I6 Pb1 Sn1 (#146), sheet, 1L; DFT-LDA; ionization energy: 6.39 eV
SnSiO4 (Pmn21), (100) surface, 5.9 Å film; HSE06@PBE; calculated VBM–CBM gap: 3.11 eV
Co3 Fe2 Ga1 (#123); DFT (PBE); lattice parameter along the a axis: 2.868 Å; unit-cell parameter c: 8.527 Å; crystal density: 8.483 g/cc; mean nearest-neighbor separation: 2.459 Å; avg. distance from Ga to its 8 NNs: 2.516 Å
BiP (R3m), (11-20) surface, 6.1 Å film; PBE+D3(BJ); calculated VBM–CBM gap: 0.38 eV
Ba2 Ca5 (#12), (100) slab, t_film = 6.6 Å; DFT (PBEsol); workfunction: 2.73 eV
Y2BiSb (P4/mmm); r2SCAN meta-GGA; Debye temperature from elastic constants: 249.2 K
N6 Ta1 V5 (#189); PET-OMAD-S (machine-learned potential); elastic stiffness constant C44: 180.7 GPa; ω_max(Γ) of the simulation cell: 743.6 cm^-1; Voigt-Reuss-Hill Poisson ratio ν_VRH: 0.246; v_L (polycrystal): 8.295 km/s; S-wave velocity of the polycrystalline material: 4.816 km/s; Debye temperature from elastic constants: 773.6 K
ferroelectric LiNbO3 (R3c); PET-OMat-S (machine-learned potential); cell volume per atom: 11.1 Å^3/atom [measured: volume 10.61 Å³/atom (293 K, diffraction)]
As1 Ga1 In1 N1 (#156), (11-20) slab, t_film = 7.6 Å; DFT-LDA; ionization energy: 5.35 eV
Al1 Co2 Nb1 (#123); PET-OMat-S (machine-learned potential); bulk modulus K: 185 GPa
In2Si2O7 (C2/m), (110) surface, 15.6 Å film; PBE0@PBE; calculated minimum vertical band gap: 5.103 eV
In2GaAlO6 (P1), neutral Ga-on-In antisite (4-fold site), 30-atom cell, from the pure elements; DFT (PBEsol) (remark: doubtful); defect formation enthalpy ΔH_f: -1.36 eV